We ran r²SCAN+rVV10 on the (001) orthorhombic Cr1 I1 Te1 surface in No. 59 and found that its work function is 5.5 eV.
When Li2FeF4 in P-42m is calculated with r²SCAN+U (remark: the magnetic order is undecided), the net magnetic moment is 0.0 μB/atom.
We ran r²SCAN+rVV10 on monoclinic In1 P5 Zn4 in No. 6 (NSP calculation) and found that its formation energy is -0.3 eV/atom.
We ran r²SCAN on orthorhombic Cu1 Si1 V1 in No. 62 and found that its computed band gap is 0.0 eV.
We ran r²SCAN+rVV10 on Na4WSe4S in Pnma and found that its computed least direct gap is 0.46 eV.
When the (0001) surface of BaSrVWO6 in R-3 is calculated with r²SCAN (remark: may be polar), the surface energy is 1.1 J/m2.
When CaMnO(SeO3) in P-1 is calculated with r²SCAN+U, the density is 3.86 g/cm³ and the energy above competing phases is 107 meV/atom.
When orthorhombic Co3 Pd2 V1 in No. 47 (double counting: fixed, bands: pbesol, kelvin: 600) is calculated with PBEsol+DMFT at 600 K with a fixed double counting, paramagnetic, the paramagnet's gap by DMFT is 0.0 eV, the mass enhancement by DMFT is 2.92, the electronic heat capacity coefficient γ by DMFT, per formula unit is 97.5 mJ/(mol K²), the paramagnet's largest lasting local moment along one axis by DMFT is 1.20 μB and the largest instantaneous local moment along one axis by DMFT is 2.06 μB.
When MgCr(CO3)2 in C2 is calculated with r²SCAN+U+rVV10, the density is 3.39 g/cm³ and the energy above competing phases is 75 meV/atom.
We ran r²SCAN on cubic Ba1 Cr2 S5 in No. 227 and found that its volume is 25 Å³/atom.
We ran a test of r²SCAN's magnetic order (no splitting calculated) on triclinic Gd3 O24 Y13 in No. 1 (remark: not an altermagnet) and found that its mean altermagnetic splitting in HSE06 is 0.000 eV.
When the (11-23) rhombohedral Cr2 F9 O3 Sc1 W2 surface in No. 155 is calculated with r²SCAN+U (remark: perhaps lowered by a distortion), the surface energy is 1.0 J/m2.
We ran r²SCAN+rVV10 on triclinic Al1 Ga1 Mn1 Se1 Te3 in No. 1 and found that its largest atomic moment is 4.27 μB, its magnetisation is 0.00 T and its lead of parallel spins over the best other order is -8 meV per magnetic atom.
When triclinic Ag2 Ir2 O5 in No. 1 is calculated with r²SCAN, the density is 10.33 g/cm³, the energy above competing phases is 24 meV/atom, the cohesive energy is 4.46 eV/atom and the states at Fermi level is 0.42 per eV per atom.
When orthorhombic Cu1 P3 Si2 in No. 44 (NSP calculation) is calculated with r²SCAN, the bulk modulus is 106 GPa.
We ran the learned potential PET-MAD, at its own relaxed structure and not DFT's on orthorhombic As2 Mo1 in No. 36 and found that its volume in a learned potential, at its own relaxed structure is 17.35 Å³ per atom, its formation energy in a learned potential, at its own relaxed structures is -0.260 eV per atom and its energy above rivals in a learned potential, at its own relaxed structures is 38 meV per atom. In the lab, As2 Mo1 (C2) shows a volume of 16.77 Å³/atom (diffraction).